## InTi2ScC [#123]
DFT-PBEsol results
V/N: 15.8 Å^3/atom

## ZrTi4N4 [#87], -1.5% biaxial strain parallel to (001)
GFN1-xTB (tight binding) results
V/N: 10.3 Å^3/atom

## MgGeZn2SO3 [Pmm2]
DFT (r2SCAN) results
V/N: 16.5 Å^3/atom

## NiV4 [#12], +1.5% biaxial strain parallel to (001)
MEAM (force field) results
V/N: 13.2 Å^3/atom

## TaCo2Ni [P4/mmm]
DFT (r2SCAN) results
V/N: 11.8 Å^3/atom

## NbTaN2 [#51]
hybrid DFT (HSE06) results
V/N: 10.5 Å^3/atom

## WSeTe [#12]
vdW-DF-cx results
V/N: 23.5 Å^3/atom

## IrV2C [#166]
DFT (r2SCAN) results
V/N: 11.4 Å^3/atom

## CdZn3S4 [P-4m2]
PET-MAD-S 1.6 (machine-learned potential) results
V/N: 20.9 Å^3/atom

## NbTaSi3C5 [#156], at p = 3 GPa
DFT (LDA) results
V/N: 11.4 Å^3/atom

## SnIrMnTi [#216]
DFT-PBEsol results
V/N: 14.6 Å^3/atom

## CdSrAg2Cl6 [#146]
hybrid DFT (HSE06) results
V/N: 26.6 Å^3/atom

## Zn3MgO2S2 [#25]
SevenNet-0 (machine-learned potential) results
V/N: 14.0 Å^3/atom

## KCl [Cmcm]
DFT-PBEsol results
V/N: 37.6 Å^3/atom
measured: KCl (Fm-3m): volume 31.15 Å³/atom (diffraction)

## Mg4PbTe2Se3 [#8]
PET-MAD-S 1.6 (machine-learned potential) results
V/N: 31.0 Å^3/atom

## BiIn4Sb3S12 [#6]
DFT (r2SCAN) results
V/N: 24.5 Å^3/atom